Ba2LaRuS6 [Fm-3m] by DFT (r2SCAN) (remark: not the ground state) → atomic volume 26.3 Å³/atom
rock-salt ScP by rSCAN → atomic volume 18.7 Å³/atom; vs experiment: volume 18.74 Å³/atom (diffraction)
NbWCo₆ [Pmm2] by DFT (PBEsol) → atomic volume 11.4 Å³/atom
ordered Ba₁.₅Sr₀.₅Au₃ [Amm2] by DFT (r2SCAN) → atomic volume 30.0 Å³/atom
Bi₄P₃Se [Pm] by PET-OMat-S (machine-learned potential) → atomic volume 27.2 Å³/atom
In₄AlGaAs₄Sb₂ [C2/m] by DFT (PBEsol) → atomic volume 22.7 Å³/atom
CoIn₂ [Fddd] by PET-OMat-S (machine-learned potential) → atomic volume 18.7 Å³/atom; vs experiment: volume 18.46 Å³/atom (diffraction)
La₂Ir₂Ni [Immm] by BLYP → atomic volume 22.4 Å³/atom
TaAu5 [Amm2] by PET-OMAD-S (machine-learned potential) → atomic volume 16.9 Å³/atom
Sr₃IrO₆ [C2/m] by MACE-MPA-0 (machine-learned potential) → atomic volume 15.3 Å³/atom
AsSeCl [C2/m] by rVV10 → atomic volume 25.3 Å³/atom
Fe₂Co₃Ir₇ [Cmmm] by HSEsol → atomic volume 13.2 Å³/atom
Ta₄ZnGaC₂ [P-6m2] by SevenNet-l3i5 (machine-learned potential) → atomic volume 14.3 Å³/atom
InAl2As3 [Cm] by GFN1-xTB (tight binding) → atomic volume 22.8 Å³/atom
Ca3PdNi [P21/m] by PET-OMat-S (machine-learned potential) → atomic volume 25.3 Å³/atom
Li9BiSb2 [Immm] by DFT (r2SCAN) → atomic volume 17.9 Å³/atom
gamma-CuI [F-43m] by WC → atomic volume 26.7 Å³/atom; vs experiment: volume 27.74 Å³/atom (diffraction)
Ba₄SiCl₄ [C2/m] by r2SCAN+D3(BJ)-ATM → atomic volume 39.6 Å³/atom
Ba₂Ca₇Se₃Te₆ [Cm] by PET-MAD-S 1.6 (machine-learned potential) → atomic volume 32.7 Å³/atom
IrInO₄ [P2₁/c] by mBEEF → atomic volume 11.8 Å³/atom
Nb₆Zn₂Mg₃In [I4mm] by PET-OMat-S (machine-learned potential) → atomic volume 18.2 Å³/atom
MgY₂GeO₆ [R-3] by SevenNet-0 (machine-learned potential) → atomic volume 11.4 Å³/atom
ScPtPdZn [I-4m2] by DFT (r2SCAN) → atomic volume 15.7 Å³/atom
Y₃PtAl₃Ge₂ [P-62m] by MACE-MPA-0 (machine-learned potential) → atomic volume 20.2 Å³/atom